Simulation summary

cubic SrPd<sub>5</sub> (F-43m) was studied in PBEsol, where its volume equals 17 Å3/atom. Experiment gives SrPd5 (P6/mmm) a volume of 18.66 Å³/atom (diffraction).
orthorhombic Au<sub>4</sub>In<sub>3</sub>Sb (Fmmm) was studied in MACE-MPA-0 (machine-learned potential), where its volume equals 24 Å3/atom.
Zr6Al2PN (C2/m) was studied in HSE06, where its volume equals 19 Å3/atom.
Within GAM, tetragonal Ti<sub>3</sub>Pd<sub>4</sub> (I4/mmm) is found to have a volume of 16 Å3/atom.
fcc argon (Fm-3m) (under an applied pressure of 3 GPa) was studied in r2SCAN+D3(BJ), where its volume equals 27 Å3/atom.
orthorhombic Zn<sub>2</sub>Ni<sub>12</sub>CuAg (Cmmm) (biaxial ε<sub>∥</sub> = -1.5%, (001) plane) was studied in PET-OMat-S (machine-learned potential), where its volume equals 11 Å3/atom.
Within r2SCAN, tetragonal FeTi<sub>2</sub>Ga<sub>2</sub> (P4/mbm) (remark: doubtful) is found to have a volume of 15 Å3/atom.
α-molybdenum diboride (-0.5% uniaxial deformation along [1-100]) was studied in LDA, where its volume equals 8 Å3/atom. In experiments on unstrained MoB2 (P6/mmm), the volume is 8.14 Å³/atom (diffraction).
Within r2SCAN, tetragonal Pt<sub>5</sub>PbP (P4/mmm) is found to have a volume of 16 Å3/atom.
Within SevenNet-0 (machine-learned potential), Pb2NbO4 (I4/mmm) is found to have a volume of 16 Å3/atom.
Mn4Co8SnPb3 (Pm-3m) (+0.8% uniaxial strain along [001]) was studied in MACE-MPA-0 (machine-learned potential), where its volume equals 14 Å3/atom.
Within rVV10, monoclinic C<sub>4</sub>H<sub>2</sub>N<sub>4</sub>S<sub>4</sub> (C2/c) (under an applied pressure of 4.5 GPa) is found to have a volume of 12 Å3/atom. When C4H2N4S4 (C2/c) at ambient pressure is measured, the volume is 15.05 Å³/atom (291 K, diffraction).
Within revTPSS, BaYCu2Ge2 (P-3m1) is found to have a volume of 22 Å3/atom.
Within MACE-MPA-0 (machine-learned potential), rhombohedral Ta<sub>6</sub>Nb<sub>6</sub>PdPt<sub>3</sub> (R3) is found to have a volume of 17 Å3/atom.
Within LDA, monoclinic Sb<sub>2</sub>STe<sub>2</sub> (Cm) (under an applied pressure of 6 GPa) is found to have a volume of 25 Å3/atom.
Within AM05, trigonal TlAlW<sub>2</sub>O<sub>8</sub> (P-3m1) is found to have a volume of 17 Å3/atom.
Within PBEsol, RhAg3Cu4 (P2/m) is found to have a volume of 14 Å3/atom.
Within EAM (force field), trigonal Pt<sub>2</sub>PdCo<sub>3</sub> (P3m1) is found to have a volume of 13 Å3/atom.
Within r2SCAN, tetragonal TiTa<sub>2</sub>Ge<sub>2</sub> (P4/mbm) is found to have a volume of 16 Å3/atom.
MgTi3C (Pm-3m) was studied in PBEsol, where its volume equals 15 Å3/atom.
Within PBEsol, tetragonal La<sub>2</sub>Ir<sub>3</sub>GaSi<sub>4</sub> (P-4m2) is found to have a volume of 18 Å3/atom.
Within GFN1-xTB (tight binding), InAl7As7P (Cm) is found to have a volume of 22 Å3/atom.
Within rev-vdW-DF2, monoclinic Mo<sub>3</sub>VS<sub>2</sub>Se<sub>6</sub> (Pm) (biaxial ε<sub>∥</sub> = -2.4%, (001) plane) is found to have a volume of 19 Å3/atom.
monoclinic La<sub>2</sub>CoSiGe (Cm) (-1.6% uniaxial deformation along [100]) was studied in r2SCAN, where its volume equals 23 Å3/atom.